crystal & space group & case & observed & method & formation energy [eV per atom] \\
\hline
tetragonal CdAl$_2$SiAs$_4$ & I$\bar{4}$, No. 82 & - & - & r2SCAN+rVV10 & -0.36 \\
monoclinic Sc$_5$O$_6$ & C2/m, No. 12 & - & - & r2SCAN & -3.42 \\
rhombohedral NaSn$_2$Sb$_2$ & R$\bar{3}$m, No. 166 & - & - & r2SCAN & -0.20 \\
tetragonal Cu$_2$NiAl & P4mm, No. 99 & - & - & r2SCAN & -0.28 \\
hexagonal Ti$_2$WMoC$_4$ & P6$_3$mc, No. 186 & - & - & r2SCAN & -0.61 \\
orthorhombic RbHf$_2$B$_6$ & Pbcm, No. 57 & - & - & r2SCAN & -0.54 \\
monoclinic CaHf$_8$Sn$_7$S$_{24}$ & Pm, No. 6 & - & - & r2SCAN+rVV10 & -1.39 \\
orthorhombic NiTi$_{11}$O$_{24}$ & Immm, No. 71 & - & - & r2SCANh & -3.12 \\
tetragonal Ag$_2$CuPS$_4$ & P$\bar{4}$2m, No. 111 & - & - & HSE06 & -0.26 \\
MnW7Se16 & P-6m2 & - & - & r2SCAN+rVV10 & -0.56 \\
tetragonal K$_3$Al$_{12}$O$_4$N$_{10}$ & I$\bar{4}$2m, No. 121 & - & - & r2SCAN+rVV10 & -1.84 \\
orthorhombic MoGe$_2$ & Fddd, No. 70 & - & - & r2SCAN & -0.08 \\
RbAgSiTe3 & C2/m & - & - & r2SCAN+rVV10 & -0.41 \\
tetragonal ThCoNiGa$_2$ & P4/nmm, No. 129 & - & - & r2SCAN & -0.50 \\
tetragonal KAlF$_4$ & P4/mbm, No. 127 & - & - & r2SCAN+rVV10 & -3.69 \\
hexagonal TiHg$_2$ & P6$_3$/mmc, No. 194 & spin-unpolarized & - & r2SCAN & 0.09 \\
zeta-V2O5 & C2/m & - & V2O5 (orthorhombic, Pmmn): formation enthalpy -1558 kJ/mol (298 K) & r2SCANh & -2.45 \\
Mg8Zn3GaSe12 & P1 & - & - & HSEsol & -1.16 \\
monoclinic PbV$_2$O$_7$ & C2, No. 5 & - & - & r2SCAN+U & -1.91 \\
orthorhombic Ni$_3$Si$_2$ & Pnma, No. 62 & - & Ni3Si2 (Cmc21): formation enthalpy -228 kJ/mol (thermochemical value of Oelsen and Samson-Himmelstjerna) & r2SCAN & -0.47 \\
CrVO4-type GaPO$_4$ & - & - & GaPO4 (trigonal, P3121): formation enthalpy -1413 kJ/mol & r2SCAN & -2.28 \\
Re3Pd & P63/mmc & no spin & - & r2SCAN & -0.06 \\
cubic NiRe$_2$O$_8$ & P2$_1$3, No. 198 & - & - & r2SCAN+U & -1.76 \\
cubic InPaO$_3$ & Pm$\bar{3}$m, No. 221 & - & - & r2SCAN & -2.84 \\